{"compound": "orthorhombic Na2SrGeS4", "space_group": "Fmm2, No. 42", "method": "HSEsol", "V/N [A^3/atom]": 22, "experiment": "Na2SrGeS4 (R3c): volume 23.15 Å³/atom (296 K, diffraction)"}
{"compound": "tetragonal CdAl2Te4", "space_group": "I-42m, No. 121", "method": "DFT-r2SCAN", "total magnetic moment per atom [Bohr magnetons per atom]": 0.0}